Calculated properties

crystal, space group, case, method, theoretical smallest direct gap [eV], lab value
ordered KAl0.5In0.5Te2, "I-42m, tetragonal", -, WC, 1.367, -
ordered In2S2Te0.5Se0.5, "Imm2, orthorhombic", +1.5% [010]/[001] shear strain, r2SCAN+D3(BJ), 1.989, -
Zn3SSe2, "I-4m2, tetragonal", biaxially strained by +1.6% in the (001) plane, mTASK, 3.234, -
anatase-type ZrO2, -, -, DD-r2SCANH, 6.894, "ZrO2 (monoclinic, P21/c): smallest direct gap 5.3 eV (electron energy loss spectroscopy)"
ScAl4P5, I-4, on the lattice of ScAl4As5, HLE17, 2.468, -
B2PAs, "P-4m2, tetragonal", pressure: 16 GPa, AM05, 1.132, -
SrCaNCl, "P63mc, hexagonal", -, DD-PBE0, 3.932, -
InGa2PAs2, "P3m1, trigonal", -, r2SCAN+D3(BJ), 0.473, -
ordered Ga0.5Al0.5As, "P2/m, monoclinic", -, HISS, 0.968, -
Ga2AsSb, Cm, +3% uniaxial strain along [100], HSE06, 0.548, "unstrained GaAs0.5Sb0.5 (alloy, F-43m): band gap 0.81 eV"
HgBe3S3Se, "R3m, rhombohedral", -, HISS, 2.642, -
ordered Sc0.5In0.25Al0.25N, "P3m1, trigonal", -, SCAN, 2.035, -
ordered Ba0.5Sr0.5CuSF, "P4mm, tetragonal", +2.4% [110]/[001] shear strain, PBEsol, 1.631, -
Ba2HfOS3, "Immm, orthorhombic", -, PBEsol, 1.551, -
4H-ZnS, "P63mc, hexagonal", pressure: 2.5 GPa, PBEsol, 2.253, "ZnS (4H, P63mc) at ambient pressure: band gap 3.85 eV"
Ca2Zn3S5, "R3m, rhombohedral", -, HSE06, 3.110, -
FrAgCu2Se2, "C2/m, monoclinic", "+2% biaxial strain parallel to (010), zero out-of-plane strain", HSE06, 2.744, -
KIn2ClBr2, I4/mmm, -, GW (G₀W₀@r2SCAN), 2.919, -
Ba2MgCl6, "P-62m, hexagonal", -, PBEsol, 3.483, -
MgCdSSe, P3m1, -, TASK, 3.098, -
CdGa2O4, P-42m, -1.2% biaxial strain in the (001) plane, r2SCAN+D4, 2.058, "unstrained CdGa2O4 (Fd-3m): band gap 3.5 eV (powder, diffuse reflectance)"
LiCuSe, F-43m, on the lattice of LiCuS, HSE06, 2.200, -
SrTiO3, "R3c, rhombohedral", -, optB88-vdW, 2.053, SrTiO3 (Pm-3m): smallest direct gap 3.85 eV (spectroscopic ellipsometry at room temperature)
ScZnAlO4, "R3m, rhombohedral", uniaxially strained by -1.2% along [0001], HSE06, 5.133, -